Calculated properties

| compound | space group | case | observed | theory | remark | result |
|---|---|---|---|---|---|---|
| W4S5Se3 | #8 | Cm order with 40% unlike pairs | - | GFN1-xTB (tight binding) | - | configurational energy relative to the ordered Cm structure containing 50% unlike pairs 3.131 meV atom⁻¹ |
| InAlN2 | #156 | - | Al0.5In0.5N (alloy, wurtzite, P63mc): optical gap 2.56 eV (film, sputtered on sapphire, degenerate n-type 10^20-10^21 cm-3, Burstein-Moss shifted) | GW (G₀W₀@PBEsol) | - | calculated Eg^dir 1.918 eV |
| Ti2TaNbW4 | #10 | - | - | rev-vdW-DF2 | doubtful: it includes the strain energy of another functional's geometry | enthalpy of formation -0.03 eV atom⁻¹ |
| BaBrI | #216 | - | BaBrI (Pnma): optical gap 5.3 eV (78 K) | HSE06@PBE | - | calculated Eg 5.12 eV |
| KLiMnS2 | #119 | - | - | GGA-PBEsol | not the ground state | average volume per atom 20.8 Å^3/atom |
| VMoN2 | P3m1 | - | - | r²SCAN | - | N(E) within ~0.2 eV of EF 0.405 states/eV per atom |
| HfGeSi2O8 | Pm | -1.5% biaxial strain in the (010) plane | - | PBE0@PBE | - | calculated Eg 4.73 eV |
| Cs3RbF4 | #65 | +0.75% uniaxial strain along [100] | - | PBE0@PBE | - | calculated Eg 7.99 eV |
| ReSeTe | #187 | - | - | r2SCAN+rVV10 | doubtful: it includes the strain energy of another functional's geometry | enthalpy of formation 0.06 eV atom⁻¹ |
| TaNbC2 | #166 | - | - | LAK | - | N(E) within ~0.2 eV of EF 0.318 states/eV per atom; Fermi velocity averaged over the Fermi surface 7.794 10⁵ m/s |
| In2BAs3 | #44 | - | - | GGA-PBEsol | without LO-TO splitting | top zone-centre optical mode 599 1/cm |
| In2Ga5As7 | R3m | +1% biaxial strain in the (0001) plane | - | GGA-PBE | - | lattice parameter a 4.199 Å; length of lattice vector c 71.03 Å; ρ 5.065 g/cm³; mean nearest-neighbor separation 2.517 Å; d_min(Ga–first shell) 2.483 Å; longest Ga–neighbour distance in the first coordination sphere 2.547 Å |
| TiWB3 | #63 | - | - | SevenNet-0 (machine-learned potential) | - | Hill shear modulus 76.18 GPa; VRH-averaged elastic modulus E 210.2 GPa |
| Sn3N4 | #220 | - | - | TPSS | - | reciprocal of the direction-averaged inverse hole effective mass 0.836 m₀ |
| Nb2VN3 | #187 | +3.6% biaxial strain in the (0001) plane, other dimensions held | - | r²SCAN | - | N(E) within ~0.4 eV of EF 0.222 states/eV per atom; strain-induced change in total energy 59.86 meV atom⁻¹; average in-plane normal stress (+ tensile, − compressive) 24.53 GPa |
| CuInSn2P4 | #82 | - | - | HSE06+D3(BJ) | - | calculated Eg^dir 1.058 eV |
| SnSiO4 | P21/c | +1.2% biaxial strain in the (001) plane | - | r²SCAN | - | longest O–neighbour distance in the first coordination sphere 2.089 Å; strain along the (001) plane normal -0.731 % |
| TiTaNb2N4 | #156 | - | - | r2SCAN+D3(BJ) | - | N(E) within ~0.2 eV of EF 0.261 states/eV per atom |
| wurtzite LiI | - | - | LiI (P63mc): optical gap 6.12 eV (film, exciton spectrum) | HSE03 | - | calculated Eg 5.26 eV |
| HfZrO4 | #11 | +2% biaxial strain in the (001) plane | - | GGA-PBEsol | - | reciprocal of the direction-averaged inverse hole effective mass 1.211 m₀; strain-induced change in total energy 7.196 meV atom⁻¹; average in-plane normal stress (+ tensile, − compressive) 5.307 GPa |
| MgCdTe2 | P3m1 | - | - | GGA-PBE | - | softest optical mode frequency at q = 0 (negative if unstable) 31.74 1/cm |
| In3PAs2 | Pmm2 | +2% biaxial strain in the (001) plane | - | MACE-MPA-0 (machine-learned potential) | - | softest optical mode frequency at q = 0 (negative if unstable) 40.79 1/cm |
| MgCu2-type ZrW2 | - | +2.4% uniaxial strain along [111] | - | DFT-LDA | - | N(E) within ~0.2 eV of EF 0.459 states/eV per atom; strain-induced change in total energy 7.634 meV atom⁻¹; uniaxial stress (tension positive) 6.107 GPa |
| Ni2GeSi | #31 | - | - | RPBE | - | N(E) within ~0.2 eV of EF 0.313 states/eV per atom |